Computed values

[DFT-PBEsol] alpha-germanium nitride, +3.6% uniaxial strain parallel to [0001]: theoretical smallest direct gap = 2.250 eV
[DFT-PBEsol] orthorhombic ordered W0.5Mo0.5 (Cmmm, orthorhombic), biaxial ε_∥ = +1%, (100) plane: density of states at the Fermi level = 0.522 states/eV per atom, mean Fermi velocity = 7.989 10⁵ m/s, energy relative to the unstrained cell = 5.265 meV/atom, mean in-plane stress, positive in tension = 5.668 GPa
[rev-vdW-DF2] trigonal ordered ZrS1.5Se0.5 (P3m1, trigonal): formation energy = -1.62 eV per atom
[HSE06@PBE] orthorhombic GeSi2O6 (C222, orthorhombic), biaxial ε_∥ = +2%, (100) plane: theoretical band gap = 6.33 eV
[DFT-PBEsol] trigonal VZr2N3 (P-3m1, trigonal) (remark: doubtful): theoretical band gap = 0.00 eV
[revPBE] trigonal ordered W0.5Mo0.5N (P3m1, trigonal), biaxial ε_∥ = -2%, (10-10) plane (remark: doubtful): mean Fermi velocity = 3.266 10⁵ m/s, energy relative to the unstrained cell = 11.38 meV/atom
[DFT (r2SCAN)] tetragonal In3As2Sb (I-4m2, tetragonal) (remark: doubtful: it includes the strain energy of another functional's geometry): formation energy = -0.33 eV per atom
[DFT-PBEsol] trigonal Co5Ni2Cu (P3m1, trigonal): formation energy = 0.02 eV per atom
[DFT (r2SCAN)] tetragonal V2Al (P42/mnm, tetragonal), biaxial ε_∥ = -3.6%, (001) plane: volume = 13.2 Å³ per atom
[DFT-PBE] rhombohedral Hg2NCl (R3m, rhombohedral), at a pressure of 2 GPa: lattice constant a = 3.865 Å, lattice constant c = 21.24 Å, density = 8.168 g/cm³, mean distance to the nearest neighbour = 2.317 Å, mean distance from the Cl site to its 4 nearest neighbours = 2.819 Å
[r2SCAN+rVV10] rhombohedral BiTiO3 (R3m, rhombohedral): density of states within about 0.4 eV of the Fermi level = 0.542 states/eV per atom
[HSE06@PBE] trigonal ordered ZnS0.5Se0.5 (P3m1, trigonal), +2% biaxial strain parallel to (0001), zero out-of-plane strain: theoretical smallest direct gap = 2.447 eV
[r2SCAN+rVV10] trigonal SnReSTe3 (P3m1, trigonal): volume = 25.0 Å³ per atom
[CHGNet 0.3.0 (machine-learned potential)] rhombohedral MgCd2HgO4 (R3m, rhombohedral): shear modulus (Hill average) = 16.08 GPa, Young's modulus (Hill average) = 45.54 GPa, elastic constant C11 = 113.6 GPa, elastic constant C12 = 78.25 GPa, elastic constant C13 = 75.37 GPa, elastic constant C33 = 130.9 GPa
[rev-vdW-DF2] orthorhombic ordered Sn0.5Ge0.5O (Cmc21, orthorhombic): formation energy = -1.26 eV per atom
[GFN1-xTB (tight binding)] HfTi4N5 (R-3m): volume = 9.4 Å³ per atom
[PBE+U] hexagonal RbMn3VO9 (P-6c2, hexagonal): net magnetic moment = 0.64 μB per atom
[DFT-PBEsol] monoclinic ordered GaAs0.5P0.5 (Cm, monoclinic), -2% uniaxial strain parallel to [001]: hole mass (harmonic mean over directions) = 0.203 m_e, energy relative to the unstrained cell = 4.573 meV/atom, uniaxial stress, positive in tension = -3.331 GPa
[r2SCAN+D3(BJ)] zinc-blende aluminum phosphide (F-43m, cubic), -3% uniaxial strain parallel to [110]: lowest optical phonon at the zone centre (negative if imaginary) = 447.9 cm⁻¹
[hybrid DFT (HSE06)] hexagonal Mn2OTe (P-6m2, hexagonal): theoretical band gap = 0.00 eV
[DFT (r2SCAN)] orthorhombic NaLaZr2O6 (Amm2, orthorhombic), lattice parameters set to NaLaTi2O6 values: theoretical band gap = 3.77 eV
[MEAM (force field)] tetragonal FePt3 (P4/mmm, tetragonal), +0.8% uniaxial strain parallel to [001]: volume = 14.2 Å³ per atom [measured: unstrained FePt3 (Pm-3m): volume = 14.42 Å³/atom (diffraction)]
[DFT-PBE] cubic PbZrO3 (Pm-3m): energy relative to the Amm2 structure = 44.18 meV/atom
[revPBE+D3(BJ)] wurtzite cadmium sulfide (remark: doubtful: it includes the strain energy of another functional's geometry): energy relative to the zinc blende structure = -1.79 meV/atom